Calculated properties

| Compound | Space group | Theory | Result | experiment |
|---|---|---|---|---|
| AlTe | R3m | diffusion Monte Carlo on cohesion (with LDA's fixed nodes) | DMC cohesive energy 3.45 eV per atom | - |
| S | Pa-3, #205 | r2SCAN+D4 | volume per atom 24.8 Å^3/atom | S (Fddd): volume = 25.32 Å³/atom (diffraction) |
| Sc$_4$MgFe$_2$Ni | R3m, #160 | r²SCAN | volume per atom 18.5 Å^3/atom | - |
| Ga$_2$GeO$_5$ | P2/m, #10 | r²SCAN | computed energy band gap 2.86 eV | - |